We ran MACE-MPA-0 (machine-learned potential) on AuCu3-type LaBi3 and found that its shear modulus (Hill average) is 5.39 GPa, its Young's modulus (Hill average) is 15.65 GPa, its elastic constant C11 is 53.61 GPa, its elastic constant C12 is 52.06 GPa, its elastic constant C44 is 14.48 GPa and its Poisson's ratio (Hill average) is 0.450.
When L10 CoPt (P4/mmm) (under 4.5 GPa) is calculated with DFT (PBEsol), the net moment is 1.09 μB per atom. Experimentally, CoPt (P4/mmm) at ambient pressure has a net moment of 1.2 μB/atom.
When Li2PtGa (F-43m) is calculated with DFT (PBEsol), the volume is 13.6 Å³ per atom. Experiment gives Li2PtGa (F-43m) a volume of 13.97 Å³/atom (diffraction).
We ran HSE06@PBE on SnGe2Si3N8 (C2) (+2% (001) biaxial strain) and found that its calculated band gap is 3.56 eV.